B1 calcium selenide, uniaxial strain ∥ [111]: +2.4%, transverse dimensions constant / PBEsol / E_strain: 3.746 meV/atom / stress along the uniaxial loading direction (positive for tension): 2.064 GPa
Au2VCS [P-6m2] / PBEsol / electronic DOS in a window of about ±0.2 eV centered on the Fermi energy: 0.798 states/eV per atom
vacancy-ordered double perovskite Cs2TeCl6 [Fm-3m] / PBEsol / lowest zone-center optical phonon frequency (negative if imaginary): 43.19 cm⁻¹
tetragonal Hf2Ru3N5 [I4/mmm, No. 139] / PBEsol / crystallographic density Dx: 11.79 g/cm^3 / mean NN distance: 2.104 Å / lattice parameter a: 3.069 Å / lattice constant c: 21.85 Å / mean distance d_avg of the 6 nearest atoms from the Ru site: 2.159 Å
tetragonal CaAg2GeO4 [I-42m, No. 121], +2.4% uniaxial deformation along [100] / PBEsol / average volume per atom: 15.1 Å³/atom
rhombohedral Ga3Al2P2Sb3 [R3m, No. 160], lattice parameters set to Ga3Al2As2Sb3 values / PBE+D3 / calculated electronic band gap: 0.00 eV
InGa3O6 [R3], +2.4% biaxial strain in the (0001) plane / PET-OMat-S (machine-learned potential) / E_strain: 14.22 meV/atom / mean biaxial stress (tension positive): 8.480 GPa
Ti2W3 [Fmmm], -0.75% biaxial strain in the (010) plane / PBE+D3(BJ) / electronic DOS in a window of about ±0.2 eV centered on the Fermi energy: 1.091 states/eV per atom / E_strain: 1.946 meV/atom / mean biaxial stress (tension positive): -2.777 GPa
tetragonal Mn6RuPtN2 [P4/mmm, No. 123] / SevenNet-0 (machine-learned potential) / average volume per atom: 11.5 Å³/atom
In3NAsSb [P3m1], +1.6% biaxial strain in the (0001) plane, other dimensions held / LDA / electronic DOS in a window of about ±0.4 eV centered on the Fermi energy: 0.159 states/eV per atom
orthorhombic zirconium silicate (ZrSiO4) [Cmmm, No. 65], P = 6 GPa / PBEsol / average volume per atom: 10.1 Å³/atom; vs lab value: ZrSiO4 (I41/amd) at ambient pressure: volume = 10.90 Å³/atom (diffraction)
orthorhombic manganese tungstate (MnWO4) [Cmmm, No. 65], NM calculation / r2SCAN / electronic DOS in a window of about ±0.4 eV centered on the Fermi energy: 0.758 states/eV per atom
Co3NiSi4 [R3], -4.5% uniaxial strain along [1-100], other dimensions held / PBEsol (remark: doubtful) / E_strain: 30.34 meV/atom
antifluorite distrontium silicide / BLYP+D3(BJ) / modulus of rigidity (Hill average): 16.93 GPa / VRH Young's modulus: 42.96 GPa / c11: 68.35 GPa / c12: 12.18 GPa / c44: 11.92 GPa
Sr2PbO4 [Pbam], +0.75% uniaxial strain along [100] / PBEsol / calculated direct band gap: 1.633 eV; vs lab value: unstrained Sr2PbO4 (orthorhombic Pbam): band gap = 1.75 eV (powder, 300 K, UV-Vis diffuse reflectance)
cubic silver (Ag) [Fm-3m, No. 225] / PBEsol / c44: 53.21 GPa / νH: 0.367 / polycrystalline longitudinal sound velocity: 3.919 km s⁻¹ / vt (polycrystal): 1.798 km s⁻¹ / Debye temperature from elastic constants: 236.4 K; vs lab value: C44 = 46.12 GPa (fcc, single crystal, 300 K), Poisson's ratio = 0.37 (fcc, 298 K), longitudinal speed of sound = 3600 m/s (typical value), transverse speed of sound = 1.59 km/s (polycrystal, 293 K), Debye temperature = 225 K (compiled low-temperature limit)
trigonal Ga3AlN4 [P3m1, No. 156] / PET-OMAD-S (machine-learned potential) / bulk elastic modulus: 187 GPa
monoclinic Fe2BSb [P21, No. 4] / PBE / lattice parameter a: 4.078 Å / b lattice parameter: 5.024 Å / lattice constant c: 5.466 Å / crystallographic density Dx: 7.270 g/cm^3 / mean NN distance: 2.171 Å / ∠(a, c) of the conventional cell: 94.71 deg
rhombohedral LuGa2AlO6 [R3, No. 146] / SevenNet-l3i5+D3(BJ) (machine-learned potential) / average volume per atom: 10.3 Å³/atom
W2CrS6O3 [Cmmm] / HSE06 / calculated electronic band gap: 0.00 eV
V4GaTe8 [F-43m] / PBEsol / electronic DOS in a window of about ±0.4 eV centered on the Fermi energy: 0.469 states/eV per atom / degree of spin polarisation around EF: -26.47 % / highest spin magnetic moment among all atomic sites: 1.280 Bohr magnetons
trigonal Sn2Si4C3Ge3 [P3m1, No. 156], +0.8% uniaxial deformation along [1-100] / r2SCAN / electronic DOS in a window of about ±0.4 eV centered on the Fermi energy: 0.154 states/eV per atom
NiS [Fm-3m], +1% biaxial strain in the (001) plane, other dimensions held / PBEsol / density of states at the Fermi level: 0.668 states/eV per atom / average electron speed at the Fermi level: 6.826 10⁵ m/s / E_strain: 2.563 meV/atom / mean biaxial stress (tension positive): 3.621 GPa
tetragonal GST124 (GeSb2Te4) [I-4m2, No. 119] / PBEsol / average volume per atom: 30.7 Å³/atom
tetragonal CsLaMoO5 [P4/nmm, No. 129], P = 3 GPa / PBE (remark: doubtful) / harmonic mean of the directional hole effective masses: 2.686 m0
hexagonal Zn2SSe [P63mc, No. 186] / PBEsol / lowest zone-center optical phonon frequency (negative if imaginary): 44.07 cm⁻¹
Nb3CN2 [P-3m1] / PBEsol / average volume per atom: 10.7 Å³/atom
CuPt-ordered In2PAs / HSE06 / calculated electronic band gap: 0.91 eV
hexagonal manganese telluride (MnTe) [P63/mmc, No. 194], +3% (11-20) biaxial strain / PBEsol / average volume per atom: 22.0 Å³/atom; vs lab value: unstrained MnTe (Fm-3m): volume = 26.73 Å³/atom (diffraction)
pyrite-type ruthenium(IV) oxide / rVV10 / electronic DOS in a window of about ±0.4 eV centered on the Fermi energy: 0.622 states/eV per atom
InAlPSb [Pmm2], +2% biaxial strain in the (001) plane, other dimensions held / PET-OMat-S (machine-learned potential) (remark: without LO-TO splitting) / maximum zone-center phonon frequency (no LO-TO splitting): 327 cm⁻¹
SnGeSi5C5 [Cm], +1% biaxial strain in the (001) plane / r2SCAN / average volume per atom: 17.1 Å³/atom